When FeNbO4 (iron(III) niobate) [#30] is calculated with r²SCAN (remark: not the ground state), the average volume per atom is 10.9 Å3/atom. Experimentally, FeNbO4 (P2/c) has a volume of 10.82 Å³/atom (diffraction). When W3S8O [#65] (at 2 GPa) is calculated with MACE-MPA-0 (machine-learned potential), the average volume per atom is 24.7 Å3/atom. We ran SevenNet-l3i5 (machine-learned potential) on NaTe [#55] and found that its average volume per atom is 30.0 Å3/atom. We ran r2SCAN+D3(BJ) on NbSn2PtS8 [P2/m] and found that its average volume per atom is 21.7 Å3/atom. When ScPdGa [#187] is calculated with HSE06, the average volume per atom is 17.4 Å3/atom. We ran HISS on Sc2InN [#166] and found that its average volume per atom is 16.9 Å3/atom. We ran HSE06 on CdZn5STe5 [Cm] and found that its average volume per atom is 28.3 Å3/atom. When Mo6B3C [#38] is calculated with r²SCAN, the average volume per atom is 11.2 Å3/atom. When RbKSb2S4 [#5] is calculated with PBEsol, the average volume per atom is 30.4 Å3/atom. When AlTe (aluminum monotelluride) [#225] is calculated with HSE06, the average volume per atom is 24.6 Å3/atom. When SrRuGa [#129] is calculated with LDA, the average volume per atom is 22.2 Å3/atom. When AlGa2PAs2 [#119] (+3% uniaxial strain along [100]) is calculated with r²SCAN, the average volume per atom is 22.3 Å3/atom. When Au6InSn [#225] is calculated with MS2, the average volume per atom is 18.0 Å3/atom. We ran PET-OMAD-S+D3(BJ) (machine-learned potential) on TiSn2S3Se3 [#156] and found that its average volume per atom is 21.1 Å3/atom. When Ta3MoSnP3 [#38] is calculated with r²SCAN, the average volume per atom is 16.8 Å3/atom. When Ga4SbAs3 [#215] is calculated with PBEsol, the average volume per atom is 24.1 Å3/atom. We ran r²SCAN on Au2Cu2TiS4 [#121] and found that its average volume per atom is 19.4 Å3/atom. When Ga4N2AsSb [Pmm2] is calculated with PBEsol, the average volume per atom is 18.0 Å3/atom. When TiRh7 [#225] (+3% biaxial strain in the (001) plane) is calculated with PET-MAD-S 1.6 (machine-learned potential), the average volume per atom is 14.2 Å3/atom. We ran r²SCAN on ZnAl2O4 spinel [Fd-3m] (-1.5% uniaxial strain along [111]) and found that its average volume per atom is 9.3 Å3/atom. Measurements on unstrained ZnAl2O4 (Fd-3m) find a volume of 9.44 Å³/atom (diffraction). We ran PBEsol on LaAuGa6 [#123] (-2% biaxial strain in the (100) plane) and found that its average volume per atom is 18.9 Å3/atom. When BaYCuS3 [Cmcm] is calculated with PBEsol, the average volume per atom is 22.1 Å3/atom. When PtSe [#160] (+3% biaxial strain in the (0001) plane) is calculated with PBEsol, the average volume per atom is 19.3 Å3/atom. When TiRh2Si [#69] is calculated with r²SCAN, the average volume per atom is 13.6 Å3/atom.